Computed values

Mo3ReS7Se (space group P3m1), +2% biaxial strain in the (0001) plane / PBE+D3(BJ) / average volume per atom 18.0 Å³ per atom
Na₂ThF₆ (space group P-62m) / r²SCAN / average volume per atom 13.0 Å³ per atom
cubic Cs3AlF6 (space group Fm-3m), +0.5% uniaxial strain along [110] / PET-MAD-S 1.6 (machine-learned potential) / average volume per atom 19.8 Å³ per atom; vs measured: unstrained Cs3AlF6 (Fm-3m): volume = 20.26 Å³/atom (diffraction)
ordered Hf₀.₅Zr₀.₅O₂ (space group P2₁/c) / PBE / average volume per atom 12.9 Å³ per atom
silicon carbide (SiC) (space group Pmma) / GFN1-xTB (tight binding) (remark: doubtful: it relaxed to a cell whose proportions differ from the given one's by over 8%) / average volume per atom 11.6 Å³ per atom; vs measured: SiC (24-layer polytype, R3m): volume = 10.37 Å³/atom (diffraction)
Zr₂Te₃ (space group R-3), +1.5% uniaxial strain parallel to [0001] / PBEsol / average volume per atom 27.2 Å³ per atom
MgZnO2 (space group R-3m), -1% uniaxial strain along [0001] / PBEsol / average volume per atom 9.5 Å³ per atom
YScN₂ (space group C2/m) / LDA / average volume per atom 12.5 Å³ per atom
chalcopyrite copper aluminum telluride, -1.2% uniaxial strain parallel to [110] / PBEsol / average volume per atom 27.0 Å³ per atom
Fe2P-type Pt₂Ge / PBEsol / average volume per atom 15.2 Å³ per atom
LaScO3 (space group P3m1) / SevenNet-0 (machine-learned potential) / average volume per atom 14.3 Å³ per atom; vs measured: LaScO3 (Pnma): volume = 13.31 Å³/atom (diffraction)
InGa₃Al₂N₆ (space group Cm) / r²SCAN / average volume per atom 11.7 Å³ per atom
NaLaRu₂O₆ (space group I-42m), -0.8% biaxial strain parallel to (001) / PBE / average volume per atom 11.8 Å³ per atom
In₅GaSb₆ (space group P-4m2) / PET-MAD-S 1.6+D3(BJ) (machine-learned potential) / average volume per atom 33.4 Å³ per atom
Sn2PbSi (space group R3m) / r2SCAN+rVV10 / average volume per atom 32.5 Å³ per atom
AuMn2FeO4 (space group Pmmm) / MACE-MPA-0 (machine-learned potential) / average volume per atom 12.0 Å³ per atom
half-Heusler HfPdSn (space group F-43m) / revPBE / average volume per atom 21.9 Å³ per atom; vs measured: volume = 20.83 Å³/atom (diffraction)
Zn₄InGaO₇ (space group P6₃/mmc), +1.2% biaxial strain parallel to (0001) / PBE / average volume per atom 12.5 Å³ per atom
PbGe₃Si₂N₈ (space group C2) / PBEsol / average volume per atom 11.6 Å³ per atom
Pb3SeTe2 (space group P-3m1), at 3 GPa / GFN1-xTB (tight binding) / average volume per atom 27.8 Å³ per atom
CoCu₃In₄ (space group P3m1) / PBEsol / average volume per atom 17.7 Å³ per atom
ordered In₀.₅Ga₀.₂₅Al₀.₂₅Sb (space group P-4m2) / vdW-DF-cx / average volume per atom 32.5 Å³ per atom
aluminum diboride (AlB₂) (space group P6/mmm) / CHGNet 0.3.0 (machine-learned potential) / average volume per atom 8.5 Å³ per atom
fcc cobalt, alternating spin-up and spin-down (111) planes / PBE / average volume per atom 10.3 Å³ per atom; vs measured: Co (Fm-3m): volume = 11.13 Å³/atom (diffraction)